Calculations on the rhombohedral ordered InP0.5As0.5 (11-20) surface (space group #160) (film 8.6 angstroms in thickness) with DFT-PBE yield a calculated smallest direct gap of 0.994 eV.
With HSE06@PBE, we obtain for the tetragonal Cs2PdI6 (100) surface (space group #139) (film 4.6 angstroms in thickness) a calculated smallest direct gap of 1.770 eV.
Calculations on a (11-20) film of GaAlN2 (about 8 Å thick) with HSE06@PBE yield a calculated smallest direct gap of 3.279 eV.
Calculations on Hf2Se3S (space group Cm) with PBE+rVV10L yield a calculated smallest direct gap of 0.398 eV. Experimentally, Hf2Se3S (alloy, P-3m1) has a band gap of 1.35 eV (300 K, optical absorption edge).
Calculations on a sheet of InSe (space group R3m) (2 layers) with HSE03 yield a calculated smallest direct gap of 1.700 eV. Experiment gives bulk InSe (rhombohedral, R3m) a smallest direct gap of 1.35 eV.
With DFT-HSE06, we obtain for the (11-20) surface of rhombohedral boron phosphide (BP) (space group #166) (film 9.7 angstroms in thickness) a calculated smallest direct gap of 1.526 eV. When BP (F-43m) is measured, the smallest direct gap is 4.25 eV (film, photo- and electroreflectance).
Calculations on rhombohedral ordered InTe0.5Se0.5 (space group #160) with HSE06@PBE (remark: doubtful: the gap is so narrow that the bands may be crossed or inverted) yield a calculated smallest direct gap of 0.164 eV.
Calculations on an isolated sheet of hexagonal boron nitride (BN) (space group #187) (2-layer) with DFT-PBEsol yield a calculated smallest direct gap of 4.407 eV. When BN (hexagonal (h-BN), P63/mmc) is measured, the smallest direct gap is 6.45 eV (film, doped, 300 K, photocurrent excitation spectroscopy).
With DFT-PBE, we obtain for the trigonal ordered Si0.25Ge0.75 (11-20) surface (space group #156) (H-capped slab of thickness 8.0 Å) a calculated smallest direct gap of 1.631 eV.
With DFT-PBE, we obtain for the monoclinic RbBSe3 (001) surface (space group #14) (film 8.9 angstroms in thickness) a calculated smallest direct gap of 1.743 eV.
With revPBE, we obtain for the monoclinic GeSi2N4 (010) surface (space group #11) (film 4.4 angstroms in thickness) a calculated smallest direct gap of 0.837 eV.
Calculations on tetragonal ordered CdSe0.8Te0.2 (space group #119) with DFT-PBE yield a calculated smallest direct gap of 0.366 eV. In the lab, CdSe0.8Te0.2 (alloy, P63mc) shows a band gap of 1.56 eV (film, optical absorption).
Calculations on the rhombohedral PbSnSSe (11-20) surface (space group #160) (film 8.4 angstroms in thickness) with DFT (LDA) yield a calculated smallest direct gap of 1.001 eV.
With HSE06@PBE, we obtain for monoclinic SnGe2O6 (space group #15) a calculated smallest direct gap of 4.296 eV.
Calculations on an isolated sheet of rhombohedral antimony trisulfide (Sb2S3) (space group #166) (2-layer) with MS2 yield a calculated smallest direct gap of 0.561 eV. When bulk Sb2S3 (Pnma) is measured, the smallest direct gap is 1.72 eV (single crystal, direct, optical absorption).
Calculations on rhombohedral ordered Cd0.5Zn0.5S (space group #160) with DFT-HSE06 yield a calculated smallest direct gap of 2.545 eV.
Calculations on orthorhombic InGa2As3 (space group #36) with GLLB-SC yield a calculated smallest direct gap of 0.595 eV.
With DFT-HSE06, we obtain for rhombohedral Sn3SeS5 (space group #146) a calculated smallest direct gap of 2.108 eV.
Calculations on tetragonal ordered RbCl0.5I0.5 (space group #123) with r2SCAN+rVV10 yield a calculated smallest direct gap of 4.135 eV.
With PBE+D4, we obtain for the B1 lithium hydride (110) surface (film 4.2 angstroms in thickness) a calculated smallest direct gap of 3.021 eV.
Calculations on rhombohedral sodium indate (NaInO2) (space group #166) with WC yield a calculated smallest direct gap of 1.871 eV. Experimentally, it has a band gap of 3.9 eV (rhombohedral delafossite, powder, diffuse reflectance spectroscopy).
With DFT (LDA), we obtain for the rhombohedral Hg2AsI (11-20) surface (space group #160) (film 6.8 angstroms in thickness) a calculated smallest direct gap of 1.584 eV.
Calculations on the cubic Rb2KScH6 (110) surface (space group #225) (film 6.5 angstroms in thickness) with DFT-PBE yield a calculated smallest direct gap of 3.021 eV.
With DFT-HSE06, we obtain for the rhombohedral CdHgSTe (11-20) surface (space group #160) (film 8.7 angstroms in thickness) a calculated smallest direct gap of 1.700 eV.